Simulation summary

C (space group Fd-3m), S on C's site, neutral, 1e20 defects/cm³; r2SCAN + T-matrix and Boltzmann transport (remark: this method missed its lab check); lattice thermal conductivity κ$_{L}$ at 200 K 829 W m-1 K-1; lattice thermal conductivity κ$_{L}$ at 400 K 397 W m-1 K-1; lattice thermal conductivity κ$_{L}$ at 600 K 351 W m-1 K-1
perovskite SrGeO$_{3}$; G0W0@PBEsol on r2SCAN+rVV10 geometries (remark: not checked against measurements; its symmetry isn't settled); theoretical VBM–CBM gap 2.4 eV [measured: band gap 2.8 eV (cubic perovskite)]
WC (space group P-6m2), free-standing 1.17 nm thick (11-20) film, 8 atomic layers, 300 K, current along [1-100]; PBEsol on rescaled r2SCAN geometries (remark: not checked against measurements; functionals differ widely on its moments); ballistic-limit G/W 4.60 G₀/nm; conductance per unit cross-section in the ballistic limit 0.307 ×10¹⁵ S/m²; ballistic conductance per area normalized to the bulk value 1.01; CRTA conductivity divided by the bulk value at identical τ 0.641
decomposition of surface-bound CH$_{3}$NCH to CH$_{3}$NC* and H* on Ru/Si-terminated CsCl-type RuSi (110); optB88-vdW//rev-vdW-DF2 (remark: not checked against measurements); reaction energy E$_{rxn}$, non-interacting separate adsorbates 0.19 eV
free-standing (100) film of 7 cation layers cut from body-centred tetragonal (P42/mnm) AlN, pristine surface, indexed using lattice parameters 5.3, 5.3 and 3.1 Å; r2SCAN on r2SCAN+rVV10 geometries (remark: not checked against measurements); specific surface energy (mean of both faces) 1.8 J/m²; energy referenced to the bulk hexagonal wurtzite (P63mc) crystal 320.1 meV per cation; energy of the crystal that it was cut from relative to the bulk wurtzite (P63mc) phase 63.7 meV per cation; absolute vacuum-level difference between the two surfaces 0.00 eV
dissociation of adsorbed SiO into adsorbed O and Si on Al/Ni-terminated NiAl(110); harmonic transition-state theory on optB88-vdW//rev-vdW-DF2 (remark: the same calculation in rev-vdW-DF2 missed its lab check on barriers); log10 of the forward rate constant in s⁻¹ at 200 °C 7.3; log10 of the forward rate constant in s⁻¹ at 300 °C 8.2; log10 of the forward rate constant in s⁻¹ at 400 °C 8.9; base-10 logarithm of the per-site reverse rate constant in s⁻¹ at 300 °C and unit coverages 9.9; log10 of the reaction probability per incident gas molecule at 300 °C 0.0
gaseous TeO2(OH)2⁺, doublet, cation of: dihydroxodioxotellurium; ωB97X-D3(BJ); length of the shortest bond between central Te and ligand O 1.751 Å; longest Te–O distance from the central atom to a ligand 1.907 Å; smallest O–Te–O valence angle 94 degrees; largest oxygen–tellurium–oxygen bond angle 121 degrees
Co on the Si site at the (112)[1$\bar{1}$0] symmetric tilt grain boundary in C11b MoSi$_{2}$, replacing Si at the grain-boundary plane, solute density 1/0.82 nm⁻²; r²SCAN (remark: not checked against measurements; the solute relaxes over 1 Å off that site); segregation energy from substitutional solution in the MoSi$_{2}$ bulk (negative when the solute is bound) -1.10 eV
dissociation of adsorbed HF into adsorbed F and H on Al/Ir-terminated IrAl(110); r2SCAN+rVV10//rev-vdW-DF2 (remark: not checked against measurements); reaction energy E$_{rxn}$, non-interacting separate adsorbates -1.03 eV
a-Si$_{3}$N$_{4}$ with 4.3 NH$_{2}$/nm² and 4.3 NH/nm², Cl atom (no bond to the surface; accepting 3 H bonds from N) of reacted HCl (split into Cl (with no bond to the surface) and H (on N)), adsorbed at an areal density of 0.86/nm²; HSE06 ΔSCF on r2SCAN+rVV10 geometries (remark: its lab check passed, but had no case like this; one small patch, and a learned potential made the glass; the surface is metastable, as it has a lower form; other products may be lower); Cl 2p3/2 BE (vs. E$_{vac}$ of the adsorbate-free surface, one-point calibration to experiment) 200.79 eV
pair of neutral O and Cs atoms in vacuum, ΔE = E$_{pair}$ − ΣE_atom, lowest electronic state identified; scalar-relativistic MP2 (remark: not checked against measurements); interaction energy ΔE$_{int}$ at 1.8 Å -1.670 eV; interaction energy ΔE$_{int}$ at 2 Å -2.688 eV
amorphous TiO$_{2}$ network, reaction Ti-O + H2 → Ti-H + H-O of one molecule with one Ti-O bond, attack on Ti bonded to 6 O, cleaving one typical 1.92 Å bond to O that links 3 Ti, at 102° and 160° to that bond; rev-vdW-DF2 on r2SCAN+rVV10 geometries (remark: not checked against measurements; a learned potential made the glass; the search is unsure in glasses with a metal); relative energy ΔE of the reactant complex (free gas + empty glass = 0) 0.39 eV
the gas-phase dissociative electron attachment e⁻ + AlCl(OH2) → AlCl⁻ + H2O; B2GP-PLYP-D3(BJ)//ωB97X-D3(BJ) (remark: not checked against measurements); thermochemical threshold E$_{th}$(0 K) 0.19 eV
H_i defect in amorphous In-Zn oxide, cation ratio In:Zn = 2:1, N = 168 atoms, sample 2, E$_{F}$ − E$_{CBM}$ = 0, with respect to ½H$_{2}$; r²SCAN (remark: a learned potential made the glass; the activation energy is too high, to judge by measurements); E$_{f}$ + E$_{m}$ (lowest formation energy, long-range migration barrier), q = +1 -0.40 eV
the gas-phase ion-pair formation e⁻ + InF(OH) → In(OH)⁺ + F⁻ + e⁻; ωB97M-V//ωB97X-D3(BJ) (remark: not checked against measurements); thermochemical threshold E$_{th}$(0 K) 8.61 eV
the gas-phase reaction Al(CH3CH(CH2)CH3)2I → Al(CH3CH(CH2)CH3)(CH3)I + CH3CHCH2; ωB97M-V//PBE0-D3(BJ) (remark: this method missed its lab check on main-group barriers); ΔH‡ at 298 K for one step 147.7 kJ/mol